First-principles data

1. InSiTe3 (space group P-31m), Mg substituting for In, 1 in 6: TM (remark: doubtful: it includes the strain energy of another functional's geometry) substitutional energy -0.55 eV
2. Pt2ZnSi2 (space group C2/m), (110) surface, 16.5 Å film: optB88-vdW (remark: doubtful: it includes the strain energy of another functional's geometry) specific surface energy 1.49 J/m2
3. RhCo2Ni (space group P4mm): HSE06 hybrid DFT density of states N(E) averaged over approximately EF ± 0.2 eV 0.476 states/eV per atom, spin polarisation in the vicinity of the Fermi level -52.91 %, maximum local spin moment 2.139 μ_B
4. orthorhombic MnPt₂Zn₈ (space group Immm), (010) surface, 3.5 Å thin film: optB88-vdW (remark: not the ground state) magnetization M 0.39 μ_B/atom
5. tetragonal BaAuIn₂Si (space group I4mm), neutral vacant Si site, cell size N_atoms = 25: r2SCAN meta-GGA average outward displacement of the defect's nearest neighbors 0.404 Å, largest displacement of a host atom 0.404 Å
6. ScInS₃, La atom occupying a Sc lattice site in a sheet, 1 of 4 replaced: HSE06 hybrid DFT calculated maximum gap around the Fermi energy 3.055 eV, calculated HOMO-LUMO energy gap ΔEHL 3.055 eV
7. MoPd6Zn (space group P4/mmm), W substituting for Mo, 1 in 4: r²SCAN+rVV10+SOC density of states N(E) averaged over approximately EF ± 0.4 eV 0.531 states/eV per atom
8. VO (space group P4/nmm), (100) surface, 4.2 Å film: HSE06 hybrid DFT work function Φ 3.40 eV
9. monoclinic In₃GaAl₂N₆ (space group C2), Zn atom occupying an Al lattice site, 1 of 8 replaced: MACE-MPA-0 (machine-learned potential) substitutional energy 3.26 eV
10. tetragonal K₂NiF₄ (space group I4/mmm), (001) surface, 19.4 Å thin film: HSE06 hybrid DFT (remark: not the ground state) specific surface energy 0.19 J/m2
11. tetragonal NaBaAgSnS₄ (space group I4̄): r2SCAN meta-GGA ΔHf -1.18 eV/atom
12. rocksalt InTe, Sn atom occupying an In lattice site, 1 of 16 replaced: HISS density of states N(E) averaged over approximately EF ± 0.4 eV 0.377 states/eV per atom
13. tetragonal V₈Au (space group I4/mmm), (110) surface, 18.8 Å thin film: r²SCAN+SOC density of states N(E) averaged over approximately EF ± 0.2 eV 1.145 states/eV per atom
14. tetragonal Mg₅NiZn₄ (space group P4/mmm), (110) surface, 9.0 Å thin film: DFT-LDA (remark: doubtful: it includes the strain energy of another functional's geometry) specific surface energy 1.00 J/m2
15. triclinic TiAlNb₂C₄ (space group P1̄), neutral antisite Al on the Nb sublattice, 32-atom simulation cell, with respect to the elemental phases: HSE06 hybrid DFT (remark: doubtful: it includes the strain energy of another functional's geometry) formation energy E_f 2.64 eV
16. BaAg2GeS4 (space group I222), (100) surface, 10.0 Å film: DFT (PBEsol) (remark: doubtful: a label or description may not fit the structure that was computed) calculated energy gap 1.05 eV [experimental value: bulk BaAg2GeS4 (I-42m): band gap 2.02 eV (powder, UV-Vis-NIR diffuse reflectance)]
17. Sn6GaGe8C3 (space group P1), far pair: DFT (PBEsol) (remark: doubtful) energy of the pair relative to the two isolated defects -0.122 eV
18. tetragonal Mg₆CuGaO₈ (space group P4/mmm), neutral vacant Mg site (site 1 of 3), 32-atom simulation cell, with respect to the elemental phases: MS-B86bl (remark: doubtful: it includes the strain energy of another functional's geometry) formation energy E_f 3.49 eV
19. Pt4Cu3Al (space group C2/m), Co substituting for Pt, 1 in 16: AM05 (remark: doubtful: it includes the strain energy of another functional's geometry) substitutional energy 1.26 eV
20. TiHf4NbC6 (space group P3m1), P substituting for C (site 1 of 6), 1 in 24: r2SCAN meta-GGA (remark: doubtful) density of states N(E) averaged over approximately EF ± 0.4 eV 0.185 states/eV per atom
21. monoclinic Ga₂S₂Te (space group Cc): PET-OMAD-S+D3(BJ) (machine-learned potential) ΔHf -0.57 eV/atom
22. tetragonal MnPd₆Sb (space group P4/mmm): TASK density of states N(E) averaged over approximately EF ± 0.4 eV 0.564 states/eV per atom, spin polarisation in the vicinity of the Fermi level -1.70 %, maximum local spin moment 4.356 μ_B
23. trigonal La₃Au₂Ag₃ (space group P31m), Pd atom occupying an Au lattice site, 1 of 6 replaced: HSE06 hybrid DFT density of states N(E) averaged over approximately EF ± 0.4 eV 0.607 states/eV per atom
24. rhombohedral ZnGa₄As₄S (space group R3m), (112̄0) surface, 6.0 Å thin film: HSE06 hybrid DFT calculated lowest direct bandgap 1.183 eV